Simulation summary

r²SCAN predicts that Ag2Nb(S2)(P2S6) (Pnma) has a cohesive energy (Ec) of 3.76 eV per atom.

r2SCAN0 gives 1T-ZrSe2 (P-3m1, No. 164) (remark: the highest polar mode's) a transverse optical phonon frequency at the Γ point of 263 cm^-1.

vdW-DF3-opt2 predicts that CoS2 (cobalt sulfide) (Pa-3, No. 205) has a V/N of 13.6 A^3/atom. As measured, CoS2 (Pa-3) has a volume of 14.16 Å³/atom (295 K, diffraction).

HSE06+D3 gives CsSc(SeO3)2 (Pnma, No. 62) an enthalpy of formation of -1.86 eV per atom.

BEEF-vdW, with its ensemble's spread predicts that hexagonal ReB2 has an enthalpy of formation of -0.42 eV per atom.

vdW-DF-cx gives L12 LiAl3 an enthalpy of formation of -0.10 eV per atom.

r2SCAN0 predicts that CsSnI3 (cesium tin iodide) (Pnma, No. 62) (remark: it relaxed far from the starting structure) has an enthalpy of formation of -1.09 eV per atom.

HSEsol gives tetragonal perovskite BaTiO3 a calculated VBM–CBM gap of 3.34 eV. Measurements on it find a band gap of 3.2 eV.

revPBE+D3 predicts that akimotoite (MgSiO3) has an enthalpy of formation of -2.75 eV per atom. In experiments on it, the formation enthalpy is -1509 kJ/mol (akimotoite, 298 K).

B3LYP gives dimorphite (As4S3) (remark: it relaxed far from the starting structure) a calculated direct gap Eg^dir of 4.00 eV.

HSE06+D3 gives trigonal Te a unit-cell parameter a of 4.311 angstrom and a unit cell dimension c of 5.896 angstrom. In the lab, it shows a = 4.45, c = 5.95 Å (hexagonal, helical chains, 295 K).

HSE06+D3 predicts that tellurobismuthite (Bi2Te3) has a calculated VBM–CBM gap of 0.63 eV. Measurements on it find a band gap of 0.14 eV (298 K, indirect).

HSEsol predicts that MgCr2O4 (magnesium chromium oxide) (Fd-3m, No. 227) has a unit-cell parameter a of 8.262 angstrom. As measured, it has a = 8.32 Å (H1_1 (spinel type), diffraction).

HSEsol predicts that delafossite CuAlO2 (R-3m) (remark: of the electrons alone, at long wavelengths) has an index of refraction of 2.15 and a birefringence Δn of 0.281.

r²SCAN predicts that AlB2-type LuB2 (P6/mmm) has an enthalpy of formation of -0.77 eV per atom.

PET-OMATPES (a learned potential that was trained on r2SCAN), at its own relaxed structure and not DFT's gives MnP-type IrSi a V/N of 14.2 A^3/atom. When it is measured, the volume is 13.99 Å³/atom (diffraction).

PBE0 predicts that Fe2MnSi (Fm-3m) has an enthalpy of formation of 0.00 eV per atom.

RPBE predicts that YNi2B2C (I4/mmm, No. 139) has an elastic constant C33 of 256 GPa, an elastic constant C44 of 58.8 GPa and an elastic constant C66 of 120 GPa. In the lab, YNi2B2C (I4/mmm) shows a C33 of 261 GPa (single crystal, 300 K, resonant ultrasound spectroscopy), a C44 of 67 GPa (single crystal, 300 K, ultrasonic time of flight) and a C66 of 142 GPa (300 K, ultrasound).

revPBE predicts that GaMo4S8 (F-43m) has a μ_spin(Mo) of 0.16 μ_B.

LAK predicts that Heusler Rh2MnGe has a magnetic moment of 1.26 μ_B/atom. In the lab, it shows a net moment of 1.16 μB/atom.

BLYP gives SbF3 (Ama2, No. 40) a V/N of 19.5 A^3/atom. When it is measured, the volume is 16.76 Å³/atom (diffraction).

BEEF-vdW gives Nb3Au intermetallic (Pm-3n, No. 223) a longitudinal wave velocity vl of 4.85 km/s, a transverse sound velocity of 2.33 km/s and a TD of 289 K. Experiment gives it a Debye temperature of 280 K (A15, calorimetric).

optB86b-vdW predicts that Ba2SmInTe5 (barium samarium indium telluride) (Cmc21, No. 36) has an enthalpy of formation of -1.35 eV per atom.

QSGW with the vertex predicts that γ-Ge3N4 (r2SCAN-optimized structure) has a calculated VBM–CBM gap of 4.15 eV.